Calculated properties

| formula | space group | case | method | remark | highest Γ-point phonon frequency [cm^-1] | expt. |
|---|---|---|---|---|---|---|
| HfAl2PbO6 | P4/mmm | at 6 GPa | PET-OMAD-S (machine-learned potential) | without LO-TO splitting | 872 | - |
| CdCl2-type NiCl2 | - | (0001)-plane biaxial strain: -1% | LDA | without LO-TO splitting | 285 | - |
| AlB2 | P6/mmm | - | PBE | without LO-TO splitting | 977 | highest zone-centre phonon = 980 cm⁻¹ (hexagonal AlB2-type, Raman scattering) |
| LiHTa2O6 | R3 | - | PET-OMAD-S (machine-learned potential) | without LO-TO splitting | 1255 | - |
| Fe2Co3Au3 | P4mm | - | EAM (force field) | doubtful: it relaxed to a cell whose proportions differ from the given one's by over 8%; without LO-TO splitting | 264 | - |
| Ge3Sn | P3m1 | - | PBE | without LO-TO splitting | 257 | - |
| Pb3C2Ge | I-4m2 | - | PET-OMat-S (machine-learned potential) | without LO-TO splitting | 436 | - |
| Co7Mo3Nb2Ta | R3m | - | SevenNet-l3i5 (machine-learned potential) | without LO-TO splitting | 354 | - |
| HfSiO4 | P-4m2 | - | PBEsol | without LO-TO splitting | 779 | HfSiO4 (I41/amd): highest zone-centre phonon = 1018 cm⁻¹ (Raman spectroscopy) |
| Li4NCl | R-3m | (0001)-plane biaxial strain: -1% | PBEsol | without LO-TO splitting | 615 | - |
| beta-GaS | P63/mmc | (0001)-plane biaxial strain: +3% | PBE+D3 | without LO-TO splitting | 344 | unstrained GaS (layered hexagonal, P63/mmc): highest zone-centre phonon = 359 cm⁻¹ (Raman spectroscopy) |
| ilmenite SnZnO3 | - | (0001)-plane biaxial strain: +1% | PET-OMat-S (machine-learned potential) | without LO-TO splitting | 573 | - |